Calculated properties

* 3R-zirconium dichloride: r²SCAN-L computed min. direct gap 1.54 eV
* calcite-type magnesium carbonate: BLYP computed min. direct gap 5.66 eV
* lanthanum copper oxysulfide (LaCuOS) (space group No. 129), single point on the r2SCAN geometry: DFT-HSE06 computed min. direct gap 2.89 eV; vs measured: band gap = 3.1 eV
* perovskite KNiF3 (space group Pm-3m): revPBE computed min. direct gap 1.58 eV; vs measured: band gap = 6.2 eV (cubic perovskite, approximate value)
* alpha-Al2O3 (space group R-3c), on the r2SCAN structure: HISS computed min. direct gap 9.43 eV; vs measured: band gap = 8.7 eV (hR10, ceramic, >99% purity)
* 1T-platinum disulfide: HSE06+D3 computed min. direct gap 1.42 eV
* ClNa3O4W (space group No. 129), single point on the r2SCAN geometry: CAM-B3LYP computed min. direct gap 9.36 eV
* rock-salt lithium chloride (space group No. 225), single point on the r2SCAN geometry: mBJ computed min. direct gap 8.60 eV; vs measured: band gap = 9.4 eV (rock salt, mostly low-temperature values)
* K3NaSn3Se8 (space group P4/nbm), on the r2SCAN+rVV10 structure: LC-ωPBE computed min. direct gap 7.11 eV
* scandium chloride (ScCl3) (space group No. 148): r²SCAN0 computed min. direct gap 6.54 eV
* defect chalcopyrite CdGa2S4 (space group I-4), on the r2SCAN structure: G0W0@r²SCAN computed min. direct gap 3.74 eV; vs measured: smallest direct gap = 3.44 eV (direct, optical absorption)
* c-boron arsenide: DFT-r2SCAN computed min. direct gap 3.41 eV; vs measured: smallest direct gap = 4.12 eV (298 K, ellipsometry)